Calculated properties

With DFT-PBEsol, we obtain for PtNi3Ti2Si2 (space group Pm, monoclinic) (uniaxial strain ε = -1.2% along [001]) a mean atomic volume of 13 A^3/atom.

With r2SCAN+rVV10, we obtain for PbSb4Te7 (space group P-3m1, trigonal) a mean atomic volume of 33 A^3/atom.

Calculations on W2Co2CuAl3 (space group Pmmm, orthorhombic) (at a pressure of 4 GPa) with PET-MAD-S 1.6 (machine-learned potential) yield a mean atomic volume of 13 A^3/atom.

Calculations on Al6AsP2Sb3 (space group Cm, monoclinic) (uniaxial strain ε = -1.6% along [001]) with PET-OMAD-S (machine-learned potential) yield a mean atomic volume of 25 A^3/atom.

Calculations on Nd2BiO2 (space group I4/mmm, tetragonal) (ε_biax = -1% in the (001) plane) with DFT-PBEsol yield a mean atomic volume of 21 A^3/atom.

With DFT-PBEsol, we obtain for Li3Ag2F5 (space group Immm, orthorhombic) a mean atomic volume of 10 A^3/atom.

Experiment gives unstrained WSi2 (I4/mmm) a volume of 13.48 Å³/atom (diffraction). Calculations on hexagonal WSi2 (space group P6222, hexagonal) (ε_biax = -3.6% in the (0001) plane) with PET-OMat-S (machine-learned potential) yield a mean atomic volume of 13 A^3/atom.

Calculations on Sr3ZrSn2O9 (space group P4/mmm, tetragonal) with DFT-PBEsol yield a mean atomic volume of 14 A^3/atom.